How well do first-principles methods describe NdCu4P2 (Pnnm)?

### Volume
| source | value | notes |
|---|---|---|
| LDA | 13.89 Å³/atom | calculated |
| r²SCAN | 14.71 Å³/atom | calculated |
| expt. | 15.01 Å³/atom | diffraction |